According to PBEsol, HfZrTaCu (I4/mmm) has an atomic volume of 18.2 Å^3/atom. At the LDA level, trigonal Ca2SF2 (No. 164) shows an atomic volume of 16.2 Å^3/atom. According to optB88-vdW, orthorhombic SrPtBi2 (No. 65) has an atomic volume of 30.2 Å^3/atom. According to PBEsol, chalcopyrite ZnGeAs2 (I-42d) has an atomic volume of 22.4 Å^3/atom. In experiments on it, the volume is 22.40 Å³/atom (diffraction).